Computed values

Q: What does r²SCAN give for Pt3Ni4Cu (I4/mmm) (at 5 GPa)?
A: The DOS within ~0.2 eV of EF is 1.102 states/eV per atom, the spin polarisation of the electronic states near the Fermi level is -70.28 % and the maximum local spin moment is 0.842 μB.

Task: estimate the r2SCAN+SOC result for trigonal IrRu (No. 164).
Answer: DOS within ~0.2 eV of EF 0.949 states/eV per atom

Task: estimate the GGA-PBEsol result for orthorhombic TiCoPtAl (No. 51) (-0.75% uniaxial strain along [010]).
Answer: DOS within ~0.2 eV of EF 0.626 states/eV per atom, ΔE vs. the undeformed cell 0.208 meV atom⁻¹ and σ_uniaxial (tensile > 0) -0.878 GPa

Q: What does rev-vdW-DF2 give for trigonal Hf2TiSSe5 (No. 156) (+0.5% biaxial strain in the (0001) plane)?
A: The DOS within ~0.2 eV of EF is 0.139 states/eV per atom, the ΔE vs. the undeformed cell is 0.409 meV atom⁻¹ and the average of the two in-plane principal stresses (tension taken as positive) is 0.665 GPa.

Q: What does optPBE-vdW give for trigonal Ti2VS4Te2 (No. 156) (on the lattice of W2VS4Te2)?
A: The DOS within ~0.2 eV of EF is 0.560 states/eV per atom, the spin polarisation of the electronic states near the Fermi level is -0.88 % and the maximum local spin moment is 0.727 μB.

Task: estimate the LDA result for tetragonal Pb2FeTaO6 (lead iron tantalate) (No. 123) (remark: not the ground state).
Answer: DOS within ~0.2 eV of EF 0.322 states/eV per atom, spin polarisation of the electronic states near the Fermi level -55.79 % and maximum local spin moment 2.461 μB
Experimentally, Pb2FeTaO6 (alloy, R3m) has an ordered moment of 3.08 μB (for Fe, 10 K, neutron powder diffraction).

Task: estimate the GGA-PBEsol result for orthorhombic Sb4SeTe5 (No. 44).
Answer: DOS within ~0.2 eV of EF 0.651 states/eV per atom

Task: estimate the r²SCAN result for V2Re7 (P-3m1).
Answer: DOS within ~0.2 eV of EF 0.755 states/eV per atom